At the SevenNet-l3i5 (machine-learned potential) level, PbGaZr4C2 [No. 187] shows a Voigt–Reuss–Hill shear modulus of 59.42 GPa, a Hill Young's modulus EH of 152.8 GPa, a c11 of 200.9 GPa, a c12 of 81.00 GPa, a c13 of 78.70 GPa and a c33 of 190.5 GPa.
At the rev-vdW-DF2 level, sulfur trioxide (SO3) [No. 114] shows an electron effective mass m* of 0.81 m_0.
According to DFT-PBEsol, Mn2IrRh2PtAl2 [P-4m2] (P-4m2 order with 100% unlike pairs) has a V/N of 13.6 Å3/atom.
According to PBEsol+DMFT, Ba2CuFeO3S [P4/nmm] (on the lattice of Sr2CuFeO3S) has a largest long-lived d-shell local moment in the paramagnetic state of 4.596 μ_B and a maximum short-time (τ = 0) d-shell moment of 4.633 μ_B.
According to DFT (r2SCAN), Al2ScBP4 [No. 44] (at the lattice parameters of GaAl2BP4) has a mean nearest-neighbour (NN) spacing of 2.150 angstrom and an average distance from the Sc site to its 5 nearest neighbors of 2.508 angstrom.
According to SevenNet-0+D3(BJ) (machine-learned potential), PbBaI [No. 166] has a c44 of 6.07 GPa and an isotropic Poisson ratio (VRH) of 0.300.
At the RPA@PBEsol level, Pt2NiZn [Pmmm] (no spin) (remark: doubtful: it includes the strain energy of another functional's geometry) shows a relative energy E_rel (FM-initialized state taken as zero) of 70.33 meV per Ni atom.
At the PET-OMat-S+D3(BJ) (machine-learned potential) level, C18H10Te4 [No. 2] (remark: without LO-TO splitting) shows a highest-frequency Γ mode without LO–TO splitting of 3156 cm^-1.
According to DFT (LDA), Zn2Ag2F7 [No. 12] has a calculated electronic band gap of 0.00 eV.
According to optPBE-vdW, PdIr4V5 [No. 123] has a calculated electronic band gap of 0.00 eV.
According to DFT-PBEsol, AlLuZnSe4 [No. 82] (at 4 GPa) has an E_onset (α = 10 μm⁻¹) of 2.523 eV, an optical reflectivity at a wavelength of 589 nm of 34.01 %, a refractive index at 589 nm of 3.795, a k at 589 nm of 0.109, a refractive index at 193 nm of 1.741 and a k at 193 nm of 2.252.
According to DFT (r2SCAN), OsBeSi [No. 107] has an electron effective mass m* of 0.52 m_0.
According to DFT (LDA), PbCdRb2Te4 [No. 132] (remark: doubtful: it includes the strain energy of another functional's geometry) has a formation enthalpy of -0.50 eV per atom.
Experiment gives TiO2 (I41/amd) a = 3.777, c = 9.482 Å (powder X-ray diffraction) and a density of 3.9 g/cm³ (anatase, specific gravity). According to DFT-PBEsol, anatase titanium dioxide [No. 141] has a unit cell dimension a of 3.773 angstrom, a c of 9.564 angstrom, a mass density of 3.896 g/cm3, a mean nearest-neighbour (NN) spacing of 1.930 angstrom, a shortest bond length from Ti to its first coordination sphere of 1.930 angstrom and a longest Ti–X distance (X = first-shell neighbor) of 1.985 angstrom.
According to hybrid DFT (HSE06), In5Sn3 [P4/mmm] (remark: doubtful: it relaxed to a cell whose proportions differ from the given one's by over 8%; without LO-TO splitting) has a highest-frequency Γ mode without LO–TO splitting of 112 cm^-1.
At the MACE-MPA-0 (machine-learned potential) level, Zr2ScAs [No. 63] shows a frequency of the lowest Γ-point optical mode (negative values denote imaginary frequencies) of 88.14 cm^-1.
According to DFT-PBEsol, Sn2Ag3Ni3 [No. 99] (biaxial ε∥ = -1.2%, (001) plane) has an electronic DOS in a window of about ±0.2 eV centered on the Fermi energy of 0.603 states/eV per atom and an avg. in-plane stress (+ = tension) of -0.780 GPa.
According to HSE06+D3(BJ), C2H9N4S4P [No. 9] has a calculated electronic band gap of 3.98 eV.
At the DFT (r2SCAN) level, Al4PtCoRh2 [No. 166] (biaxial ε∥ = -1%, (0001) plane) shows an electronic DOS in a window of about ±0.2 eV centered on the Fermi energy of 0.216 states/eV per atom, a degree of spin polarisation around EF of 36.50 % and a largest on-site spin moment of 1.310 μ_B.
At the DFT-PBEsol level, Ti2WV3C6 [No. 164] shows a formation enthalpy of -0.56 eV per atom.
At the HSE06+D3(BJ) level, C4N4O4Si [P21/c] shows a calculated direct band gap of 7.376 eV.
At the WC level, Sr2HfTiO6 [P4/mmm] (at 5 GPa) shows a V/N of 12.5 Å3/atom.
At the DSH level, CaAs2O4 [No. 139] shows a calculated direct band gap of 2.462 eV.
In the lab, GaP (F-43m) at ambient pressure shows a volume of 20.24 Å³/atom (diffraction). At the hybrid DFT (HSE06) level, wurtzite GaP [P63mc] (at 6 GPa) shows a V/N of 19.1 Å3/atom.